{"formula": "orthorhombic Sc5Ga2As2", "sg": "Cmce", "xc": "r2SCAN meta-GGA", "calculated band gap E_g [eV]": 0.0}
{"formula": "tetragonal Sr2ZnO2Cl2", "sg": "I4/mmm", "xc": "HSE06 hybrid DFT", "calculated smallest valence-to-conduction band separation at the same k-point [eV]": 5.08, "calculated E_g^SOC [eV]": 3.36, "experiment": "band gap 3.66 eV (powder, 295 K, diffuse reflectance)"}
{"formula": "monoclinic Tl2PbPuS4", "sg": "P2/m", "xc": "r2SCAN+rVV10", "electron DOS effective mass [m0]": 12, "300 K effective density of conduction-band states N_C [per cm³]": 1e+21, "energy of the next same-spin conduction band above the lowest conduction band [eV]": 0.00, "effective mass (holes) [m0]": 0.39, "hole DOS effective mass [m0]": 0.57, "effective density of states in the valence band at 300 K [per cm³]": 1.1e+19}
{"formula": "trigonal Bi2Sn2Te2S3", "sg": "P-3m1", "case": "Sn-119 Moessbauer spectrometry", "xc": "r2SCAN+rVV10", "δ_IS (Sn, rel. to CaSnO3 or SnO2) [mm/s]": 3.84, "ΔE_Q(Sn) [mm/s]": -0.04, "electric field gradient V_zz at Sn [×10²¹ V/m²]": 0.46, "electric field gradient asymmetry η at the tin nucleus": 0.00}
{"formula": "monoclinic Cu3(SeO3)2Cl2", "sg": "C2/m", "xc": "r2SCAN+rVV10", "C46 [GPa]": -3.9}
{"formula": "tetragonal MoFe2GaN", "sg": "P4/mmm", "xc": "r2SCAN meta-GGA", "mean imaginary dielectric constant ε₂ due to interband transitions at wavelengths of 800 to 2500 nm": 29}
{"formula": "Ti2Ir3Pt3", "sg": "Pmmm", "xc": "r2SCAN meta-GGA", "imaginary dielectric function ε_2 (interband only) at 0.5 eV": 18, "imaginary dielectric function ε_2 (interband only) at 0.75 eV": 20, "imaginary dielectric function ε_2 (interband only) at 1 eV": 30, "imaginary dielectric function ε_2 (interband only) at 1.25 eV": 34, "imaginary dielectric function ε_2 (interband only) at 1.5 eV": 27, "imaginary dielectric function ε_2 (interband only) at 2 eV": 48}
{"formula": "monoclinic Tl2Fe2Cl7", "sg": "Cm", "xc": "r2SCAN+U+rVV10", "electron effective mass m* [m0]": 17.00}
{"formula": "rhombohedral Y3Pd8Zn", "sg": "R3m", "xc": "r2SCAN meta-GGA", "ε′(633 nm)": 3.7, "imaginary relative permittivity (2nk) at 633 nm": 22}
{"formula": "tetragonal Cs2MnI2Br4", "sg": "I4/mmm", "xc": "r2SCAN+U+rVV10", "Mn local moment [μ_B]": 3.88, "I local moment [μ_B]": -0.27, "Br local moment [μ_B]": -0.08}
{"formula": "hexagonal RbSrBO3", "sg": "P63/mmc", "xc": "r2SCAN meta-GGA", "electron effective mass in the ab plane [m0]": 0.65, "electron effective mass along the c axis [m0]": 0.34}
{"formula": "Y3MgCu3", "sg": "Cmcm", "xc": "r2SCAN meta-GGA", "electric field gradient V_zz at Mg [×10²¹ V/m²]": 1.50, "electric field gradient asymmetry η at the magnesium nucleus": 0.36, "magnitude of C_Q(Mg) [MHz]": 7.21, "highest Mg NQR frequency [MHz]": 2.11}
{"formula": "monoclinic Sr3Zn2Sn4", "sg": "C2/m", "xc": "r2SCAN meta-GGA", "intensity reflection coefficient at 450 nm [%]": 47, "intensity reflection coefficient at 550 nm [%]": 49, "intensity reflection coefficient at 633 nm [%]": 49, "intensity reflection coefficient at 650 nm [%]": 49}
{"formula": "monoclinic V2F7", "sg": "C2/c", "xc": "r2SCAN+U", "average volume of vanadium atoms by Bader partitioning [Å^3]": 7.2, "average volume of fluorine atoms by Bader partitioning [Å^3]": 14.9}
{"formula": "orthorhombic Zr2Rh5Sn", "sg": "Pbam", "xc": "r2SCAN meta-GGA", "number of electrons in occupied 5p states per Sn atom": 2.8, "Sn 5p-band center vs. E_F (occupied states) [eV]": -3.87}
{"formula": "cubic LiAlCr4Te8", "sg": "F-43m", "xc": "r2SCAN+rVV10", "incompressibility [GPa]": 51}
{"formula": "monoclinic CaCuO2", "sg": "C2/m", "xc": "r2SCAN+U", "number of electrons in occupied 3d states per Cu atom": 9.2, "Cu 3d-band center vs. VBM (occupied states) [eV]": -3.62, "number of electrons in occupied 2p states per O atom": 5.3, "O 2p-band center vs. VBM (occupied states) [eV]": -2.47}
{"formula": "Ca2Pd4AuSb3", "sg": "P-4m2", "xc": "r2SCAN meta-GGA", "intensity reflection coefficient at 450 nm [%]": 40, "intensity reflection coefficient at 550 nm [%]": 51, "intensity reflection coefficient at 633 nm [%]": 58, "intensity reflection coefficient at 650 nm [%]": 60}
{"formula": "hexagonal RbAmO2(CO3)", "sg": "P63/mmc", "xc": "r2SCAN meta-GGA", "separation of the two highest valence bands in the VBM spin channel [eV]": 0.90}
{"formula": "tetragonal Hf2MnSi2", "sg": "P4/mbm", "xc": "r2SCAN meta-GGA", "formation energy [eV/atom]": -0.7}
{"formula": "tetragonal BaPdAuGaSn", "sg": "P4/nmm", "xc": "r2SCAN meta-GGA", "plasma frequency [eV]": 4.29, "root-mean-square Fermi velocity [×10⁵ m/s]": 5.69, "bulk resistivity × electron mean free path [×10⁻¹⁶ Ω m²]": 15.8, "min. plasma freq. [eV]": 2.68, "ω_p,max [eV]": 4.90, "best-axis ρλ [×10⁻¹⁶ Ω m²]": 11.8}
{"formula": "Ba2InIrO6", "sg": "Fm-3m", "xc": "r2SCAN meta-GGA", "highest O NQR frequency [MHz]": 2.08}
{"formula": "monoclinic LiNpTi2O8", "sg": "C2/m", "xc": "r2SCAN meta-GGA", "number of electrons in occupied 2p states per O atom": 4.6, "O 2p-band center vs. VBM (occupied states) [eV]": -2.45}
{"formula": "tetragonal CsKMnF4", "sg": "I4mm", "xc": "r2SCAN+U", "m_h* (ab plane) [m0]": 29}
{"formula": "trigonal RbCaBiBr6", "sg": "P312", "xc": "HSE06 hybrid DFT", "calculated band gap E_g [eV]": 4.3}
{"formula": "hexagonal Cs2I3O8(IO3)", "sg": "P63", "xc": "r2SCAN meta-GGA", "r2SCAN gap without SOC [eV]": 3.41}
{"formula": "Sc6In2N", "sg": "Fm-3m", "xc": "r2SCAN meta-GGA", "magnetization [T]": 0.14, "spin polarization at the Fermi level [%]": 34}
{"formula": "Ca2Pt5P2", "sg": "P4/mmm", "xc": "r2SCAN meta-GGA", "C11 [GPa]": 205, "C12 [GPa]": 92.7, "C13 [GPa]": 126, "C33 [GPa]": 241, "C44 [GPa]": 75.4, "C66 [GPa]": 33.3}
{"formula": "rhombohedral Cr2CAs", "sg": "R-3m", "xc": "r2SCAN meta-GGA", "atomic volume [Å3/atom]": 12}
{"formula": "Mg8PdCu2", "sg": "C2/m", "xc": "r2SCAN meta-GGA", "intensity reflection coefficient at 450 nm [%]": 78, "intensity reflection coefficient at 550 nm [%]": 79, "intensity reflection coefficient at 633 nm [%]": 79, "intensity reflection coefficient at 650 nm [%]": 78}
{"formula": "SrIr4SnP2", "sg": "P4/mmm", "xc": "r2SCAN meta-GGA", "number of electrons in occupied 5d states per Ir atom": 8.1, "Ir 5d-band center vs. E_F (occupied states) [eV]": -3.15, "number of electrons in occupied 5s states per Sn atom": 1.4, "Sn 5s-band center vs. E_F (occupied states) [eV]": -8.72, "number of electrons in occupied 5p states per Sn atom": 2.7, "Sn 5p-band center vs. E_F (occupied states) [eV]": -4.23}
{"formula": "SrNi2Rh", "sg": "Pmmn", "xc": "r2SCAN meta-GGA", "Sr 4d PDOS at E_F (states/eV/Sr atom)": 0.16, "Ni 3d PDOS at E_F (states/eV/Ni atom)": 1.08, "Rh 4d PDOS at E_F (states/eV/Rh atom)": 1.29}